vanadium tungsten nitride (VW<sub>2</sub>N<sub>3</sub>) (Cm), in the TaW<sub>2</sub>N<sub>3</sub> lattice | DFT (r2SCAN) | resistivity at 300 K: 32.3 μΩ cm
Zn2GeTe4 (I-4) | hybrid DFT (HSE06) | density: 5.562 g/cm³ | mean distance to the nearest neighbour: 2.626 Å | lattice constant a: 5.960 Å | lattice constant c: 12.00 Å | mean distance from the Zn site to its 4 nearest neighbours: 2.676 Å
intermetallic TiZr<sub>2</sub> (I4/mmm), in the HfZr<sub>2</sub> lattice | vdW-DF2 | density of states within about 0.2 eV of the Fermi level: 2.018 states/eV per atom | mean Fermi velocity: 2.281 10⁵ m/s
Al<sub>4</sub>As<sub>3</sub>Bi (P-43m), in the Ga<sub>4</sub>As<sub>3</sub>Bi lattice | hybrid DFT (HSE06) (remark: without LO-TO splitting) | highest zone-center phonon frequency: 387 cm⁻¹
AsGa<sub>2</sub>InP<sub>2</sub> (I-4m2) | PBEsol on HSE06 bands+SOC | electron mobility at 300 K (mean over directions): 3496 cm²/(V s) | electron mobility at 300 K (in the basal plane): 3622 cm²/(V s) | electron mobility at 300 K (along c): 3242 cm²/(V s) | hole mobility at 300 K (mean over directions): 333.3 cm²/(V s) | hole mobility at 300 K (in the basal plane): 368.1 cm²/(V s) | hole mobility at 300 K (along c): 263.5 cm²/(V s)
güggenite (Cu<sub>2</sub>MgO<sub>3</sub>) | AM05+U | volume: 9.9 Å³ per atom [observed: volume 9.94 Å³/atom (diffraction)]
intermetallic Co<sub>3</sub>NiCu<sub>2</sub>In<sub>2</sub> (Fmmm) | DFT (PBEsol) (remark: doubtful: the cell and its end members may not have kept one structure) | energy of mixing from Ni2CuIn and Co2CuIn in the P4/mmm structure: 7.042 meV/atom
nickel diantimonide (NiSb<sub>2</sub>) (Fm-3m), in the PtSb<sub>2</sub> lattice | optB88-vdW | theoretical band gap: 0.00 eV
intermetallic Co<sub>3</sub>Ga (I4/mmm) | SOGGA | volume: 10.9 Å³ per atom
ordered Hf<sub>0.5</sub>Ti<sub>0.5</sub>IrAuGa (P-4m2) | DFT (PBEsol) | density of states within about 0.2 eV of the Fermi level: 0.477 states/eV per atom | shear modulus (Hill average): 35.63 GPa | Young's modulus (Hill average): 100.4 GPa | elastic constant C11: 209.4 GPa | elastic constant C12: 167.4 GPa | elastic constant C13: 166.9 GPa
yttrium zinc antimonide (Y<sub>2</sub>ZnSb<sub>4</sub>) (P-4m2) | PET-OMAD-S (machine-learned potential) | formation energy: -0.72 eV per atom
sodium metagallate (NaGaO<sub>2</sub>) (R-3m), under biaxial strain of +2% in the (0001) plane | r²SCAN+rVV10 | energy relative to the unstrained cell: 9.341 meV/atom | mean in-plane stress, positive in tension: 7.169 GPa
intermetallic NbRuIr (P6<sub>3</sub>/mmc) | MS-PBEl | volume: 15.2 Å³ per atom
Pt<sub>4</sub>ScSr<sub>2</sub>YZn<sub>2</sub> (C222) | PET-MAD-S 1.6 (machine-learned potential) | bulk modulus: 78 GPa
hexagonal LiO (P63/mmc) | hybrid DFT (HSE06) | theoretical smallest direct gap: 4.447 eV [observed: optical gap 3.0 eV (powder, 295 K, UV/Vis diffuse reflectance)]
intermetallic MnCo (Pm-3m) | HISS (remark: doubtful) | volume: 15.3 Å³ per atom
Y2ScCu2AgO6 (C2) | DFT (r2SCAN) | formation energy: -2.54 eV per atom
α-scandium | DFT (PBEsol) | density of states within about 0.4 eV of the Fermi level: 1.697 states/eV per atom | Drude plasma energy (mean over directions): 3.947 eV | Drude plasma energy (in the basal plane): 3.220 eV | Drude plasma energy (along c): 5.100 eV | resistivity times mean free path, ρλ (mean over directions): 8.687 10⁻¹⁶ Ω m² | resistivity times mean free path, ρλ (in the basal plane): 13.58 10⁻¹⁶ Ω m²
AgBiBr<sub>2</sub>S (Cmcm) | DFT (r2SCAN) | transverse speed of sound in a polycrystal: 1.567 km/s | elastic Debye temperature: 175.3 K
Ag<sub>2</sub>BInSe<sub>4</sub> (I-4) | revTPSS | theoretical band gap: 0.66 eV
HgCd4STe4 (R3m), +1.6% biaxial strain in the (0001) plane, other dimensions held | DFT (r2SCAN) | lowest optical phonon at the zone centre (negative if imaginary): 18.47 cm⁻¹
ordered Mo<sub>0.25</sub>W<sub>0.75</sub>O<sub>3</sub> (Cm) | hybrid DFT (HSE06) | density: 6.269 g/cm³ | mean distance to the nearest neighbour: 1.762 Å | lattice constant a: 10.65 Å | lattice constant b: 10.67 Å | lattice constant c: 3.913 Å | β of the conventional cell: 90.04 °
ordered Ga<sub>0.25</sub>Sc<sub>0.25</sub>In<sub>0.5</sub>N (Cmmm) | r²SCAN+D3(BJ)-ATM+SOC | theoretical smallest direct gap: 1.376 eV
zinc germanium dinitride (ZnGeN<sub>2</sub>) (I-42d), under biaxial strain of +0.5% in the (001) plane | PET-OMat-S+D3(BJ) (machine-learned potential) | energy relative to the unstrained cell: 0.386 meV/atom | mean in-plane stress, positive in tension: 1.057 GPa